## rhombohedral ordered Zr₀.₅Ti₀.₅N [R3̄m]
DFT (r2SCAN) results
V/N: 10.8 A^3/atom

## trigonal Lu₂SiBr₂ [P3̄m1]
r²SCAN+D4 results
V/N: 27.3 A^3/atom

## monoclinic SrYAgS₃ [C2/m]
DFT (r2SCAN) results
V/N: 23.3 A^3/atom

## tetragonal K₂InAlTe₄ [I4̄2m]
r²SCAN+rVV10 results
V/N: 32.9 A^3/atom

## monoclinic Na₃Cu₄S₄ [C2/m]
r²SCAN+rVV10 results
V/N: 17.2 A^3/atom
experimental value: Na3Cu4S4 (Pbam): volume 17.96 Å³/atom (diffraction)

## hexagonal K₂SrAu₃Sb₃ [P6₃/mcm]
r²SCAN+rVV10 results
V/N: 29.6 A^3/atom

## T2-MgAl₂C₂ [P3̄m1]
DFT (r2SCAN) results
V/N: 11.4 A^3/atom
experimental value: volume 11.49 Å³/atom (298 K, diffraction)

## tetragonal La₄Ge₄Br [I4̄m2]
r²SCAN+rVV10 results
V/N: 27.9 A^3/atom

## RbI2F [P4/mmm]
r²SCAN+rVV10 results
V/N: 34.2 A^3/atom

## B2 TmTl
DFT (r2SCAN) results
V/N: 25.9 A^3/atom
experimental value: volume 24.72 Å³/atom (diffraction)

## trigonal Ta₃SeS₅ [P31m]
r²SCAN+rVV10 results
V/N: 19.9 A^3/atom

## Nb₂CAs MAX phase
DFT (r2SCAN) results
V/N: 14.4 A^3/atom

## orthorhombic HfClF₃ [Cmcm]
rev-vdW-DF2 results
V/N: 17.4 A^3/atom

## orthorhombic K₂AuP [Cmcm]
r²SCAN+rVV10 results
V/N: 27.2 A^3/atom
experimental value: volume 27.90 Å³/atom (diffraction)

## RbLiS [P4/nmm]
DFT (r2SCAN) results
V/N: 23.6 A^3/atom
experimental value: volume 23.67 Å³/atom (diffraction)

## tetragonal silver indium sulfide
hybrid DFT (HSE06) results
V/N: 24.8 A^3/atom
experimental value: volume 24.16 Å³/atom (diffraction)

## Na4TiO(PO4)2 [Aem2]
DFT (r2SCAN) results
V/N: 12.9 A^3/atom

## Sb2OF4 [Imm2]
r²SCAN+D3 results
V/N: 20.2 A^3/atom

## tetragonal zirconium silicate [I4₁/amd]
DFT (r2SCAN) results
V/N: 10.9 A^3/atom
experimental value: volume 10.90 Å³/atom (diffraction)

## orthorhombic SrNiPbSn [Cmcm]
DFT (PBE) results
V/N: 26.1 A^3/atom

## α-TiNI [Pmmn]
rev-vdW-DF2 results
V/N: 20.8 A^3/atom
experimental value: volume 20.68 Å³/atom (diffraction)

## monoclinic RbWO₃F [Cm]
DFT (r2SCAN) results
V/N: 16.0 A^3/atom

## tetragonal ThRuC [P4₂/mmc]
DFT (PBE) results
V/N: 18.1 A^3/atom

## monoclinic FeSeS [P2₁/c]
DFT (r2SCAN) results
V/N: 14.9 A^3/atom

## tetragonal K₄Ba₂Sb₂O [I4/mmm]
DFT (r2SCAN) results
V/N: 33.3 A^3/atom

## NbSiP [P4/nmm]
DFT (r2SCAN) results
V/N: 15.2 A^3/atom

## Tb2MgPd [P4/mmm]
DFT (r2SCAN) results
V/N: 24.4 A^3/atom

## monoclinic calcium thiocyanate [Pm]
DFT (r2SCAN) results
V/N: 19.1 A^3/atom
experimental value: Ca(SCN)2 (C2/c): volume 17.37 Å³/atom (diffraction)

## orthorhombic SrCaInN [Pmmn]
r²SCAN+rVV10 results
V/N: 23.6 A^3/atom

## ScHO [I41md]
DFT (r2SCAN) results
V/N: 13.1 A^3/atom

## monoclinic HgSnP₂Se₆ [P2₁]
r²SCANh results
V/N: 27.8 A^3/atom

## orthorhombic tin(II) iodide [Pnma]
optB88-vdW results
V/N: 40.5 A^3/atom